First-principles data

- monoclinic WPO$_5$ [C2/c]: PBEsol density of states within about 0.4 eV of the Fermi level 0.408 states/eV per atom
- tetragonal Ni$_2$PtCo$_5$ [I4/mmm]: PET-OMat-S (machine-learned potential) lowest optical phonon at the zone centre (negative if imaginary) 114.1 cm⁻¹
- tetragonal Au$_2$PtSc$_3$ [P4/mmm], in the Sc$_3$PtNi$_2$ lattice: MACE-MPA-0 (machine-learned potential) bulk modulus 226 GPa
- hexagonal SrKCO$_3$F [P$\bar{6}$m2]: PBEsol (remark: without LO-TO splitting) highest zone-center phonon 1430 cm⁻¹
- rhombohedral TaSe$_2$ [R$\bar{3}$m], under uniaxial strain of +2.4% in the [1$\bar{1}$00] direction: rev-vdW-DF2 density of states within about 0.2 eV of the Fermi level 0.574 states/eV per atom, mean Fermi velocity 4.763 10⁵ m/s, energy relative to the unstrained cell 4.591 meV/atom, uniaxial stress, positive in tension 2.712 GPa
- naphthalene (C$_{10}$H$_8$), under 1 GPa pressure: HSE06+D3 computed smallest direct gap 4.001 eV, hole mass (harmonic mean over directions) 2.107 m_e; vs lab value: C10H8 (P21/c) at ambient pressure: band gap = 5.0 eV (lower end of the quoted range of measured gaps)
- trigonal NbTaSrBa$_3$O$_9$ [P3m1], biaxially strained by +1% in the (0001) plane: G0W0+BSE binding energy of the lowest direct exciton 0.762 eV, energy of the lowest bright exciton 4.803 eV, refractive index at 589 nm with excitons 2.099
- tetragonal SnZrPb$_2$O$_6$ [P4mm]: MACE-MPA-0 (machine-learned potential) volume 15 Å³ per atom
- orthorhombic GaLiS$_2$ [Amm2]: r2SCAN electron effective mass 0.26 electron masses
- cubic CS$_2$ [Pa$\bar{3}$]: HSE06+D3 density 1.372 g/cm³, mean distance to the nearest neighbour 1.542 Å, lattice constant a 7.169 Å, mean distance from the S site to its first shell of neighbours 1.542 Å; vs lab value: CS2 (phase not stated): density = 1.5539 g/cm³ (157.5 K)
- rhombohedral CrB$_3$ [R$\bar{3}$m]: SCAN+rVV10 volume 8 Å³ per atom
- La2P [I4/mmm]: MACE-MPA-0 (machine-learned potential) formation energy -1.0 eV per atom